Simulation summary

crystal & space group & observed & theory & magnetization M [μB/atom] \\
\hline
MnPdCuIn & F-43m & - & r2SCAN & 1.07 \\
Ca3SiH2 & Pnma & - & r2SCAN & 0.00 \\
GdPd2P2 & I4/mmm & - & r2SCAN & 0.00 \\
rocksalt thorium monoarsenide & - & - & r2SCAN+rVV10 & 0.00 \\
FeCoNi & Imm2 & Fe0.333Co0.333Ni0.333 (alloy, Fm-3m): saturation moment per atom 1.702 μB (5 K, SQUID magnetometry) & r2SCAN & 1.77 \\
WO3 & P21/m & - & r2SCAN+D4 & 0.00 \\
LiCeAlGe2 & P3m1 & - & PBE & 0.00 \\
Ti6Ni8Be15 & Fm-3m & - & r2SCAN & 0.00 \\
LiNb2S4 & P-3m1 & - & r2SCAN & 0.00 \\
calciborite (CaB2O4) & Pccn & - & HSE06 & 0.00 \\
CdNi(CN)2 & P31m & - & r2SCAN & 0.00 \\
RbLi2YF6 & Pmc21 & - & r2SCAN & 0.00 \\